DFT results

crystal & symmetry & expt. & method & remark & highest phonon wavenumber at q = 0 (without LO–TO splitting) [cm-1] \\
\hline
rock-salt NaF & - & highest zone-centre phonon = 250.5 cm⁻¹ & RPBE & without LO-TO splitting & 197 \\
bismuthinite (Bi2S3) & Pnma & - & optB88-vdW & without LO-TO splitting & 285 \\
hausmannite (Mn$_{3}$O$_{4}$) & - & highest zone-centre phonon = 660 cm⁻¹ (tetragonal spinel, single crystal, 300 K, Raman scattering) & PBEsol, harmonic, on the crystal relaxed again in that & without LO-TO splitting & 608 \\
Ag2WO4 & Pnn2 & Ag2WO4 (Fd-3m): highest zone-centre phonon = 912 cm⁻¹ (powder, micro-Raman) & PBE+U & without LO-TO splitting & 860 \\
rhombohedral Sb2Te3 & R-3m & highest zone-centre phonon = 165 cm⁻¹ (rhombohedral, Raman spectroscopy) & PBE0 & without LO-TO splitting & 180 \\
B1 CdO & - & highest zone-centre phonon = 262 cm⁻¹ (rocksalt, infrared measurements) & vdW-DF2 & without LO-TO splitting & 210 \\
wakefieldite (VYO$_{4}$) & - & highest zone-centre phonon = 891 cm⁻¹ (powder, FT-Raman) & r2SCAN0 & without LO-TO splitting & 960 \\
ZrS3 & P21/m & highest zone-centre phonon = 529 cm⁻¹ (298 K, Ag mode, Raman) & r2SCAN+rVV10 & without LO-TO splitting & 537 \\
zinc-blende GaSb & - & highest zone-centre phonon = 226 cm⁻¹ (by Raman scattering, on a bulk sample) & MS2 & without LO-TO splitting & 224 \\
wurtzite BeO & - & highest zone-centre phonon = 1097 cm⁻¹ (bromellite, Raman) & LDA & without LO-TO splitting & 895 \\
orthorhombic Sb$_{2}$Se$_{3}$ & No. 62 & highest zone-centre phonon = 213 cm⁻¹ (at 300 K, by Raman spectroscopy, on a single crystal) & HSE06+D3 & without LO-TO splitting & 237 \\
pyrochlore Y2Ti2O7 & Fd-3m & - & HSEsol & without LO-TO splitting & 816 \\
layered lithium cobalt dioxide & R$\bar{3}$m & highest zone-centre phonon = 594 cm⁻¹ (powder, Raman mapping) & HSE06 & without LO-TO splitting & 632 \\
rock-salt CoO & No. 225 & highest zone-centre phonon = 335.2 cm⁻¹ (295 K, infrared reflectivity) & r2SCANh & without LO-TO splitting & 358 \\
cubic InP & No. 216 & highest zone-centre phonon = 308.2 cm⁻¹ (zincblende, 4.2 K, quoted from earlier work) & rVV10 & without LO-TO splitting & 283 \\
312 MAX phase Ti$_{3}$GeC$_{2}$ & - & highest zone-centre phonon = 664 cm⁻¹ (highest Raman-active mode, A1g, Raman spectroscopy) & PET-MAD, harmonic, on a structure that the potential relaxed and DFT didn't & without LO-TO splitting & 631 \\
rock-salt BaO & No. 225 & highest zone-centre phonon = 146 cm⁻¹ (infrared TO mode) & optB88-vdW & without LO-TO splitting & 108 \\
KI & Fm-3m & KI (Fm-3m): highest zone-centre phonon = 101 cm⁻¹ (film, far-infrared transmission) & r2SCAN0 & without LO-TO splitting & 100 \\
rock-salt CaS & - & highest zone-centre phonon = 229 cm⁻¹ (single crystal, infrared reflection) & optB86b-vdW & without LO-TO splitting & 232 \\
rock-salt RbF & Fm-3m & highest zone-centre phonon = 156 cm⁻¹ (far-infrared reflection) & PBE & without LO-TO splitting & 132 \\
AlTa$_{4}$C$_{3}$ MAX phase & - & highest zone-centre phonon = 685 cm⁻¹ (α, highest Raman-active mode, E1g, Raman spectroscopy) & HSEsol & without LO-TO splitting & 746 \\
rock-salt MnO & Fm-3m & highest zone-centre phonon = 292 cm⁻¹ (antiferromagnetic, rhombohedrally distorted rocksalt, single crystal, 5 K, far-infrared reflectivity) & HSEsol & without LO-TO splitting & 259 \\
zinc-blende CuCl & No. 216 & highest zone-centre phonon = 173 cm⁻¹ (single crystal, 80 K, Raman) & r2SCAN-L & without LO-TO splitting & 145 \\
H-phase AlTi$_{2}$C & - & - & r2SCAN & without LO-TO splitting & 651 \\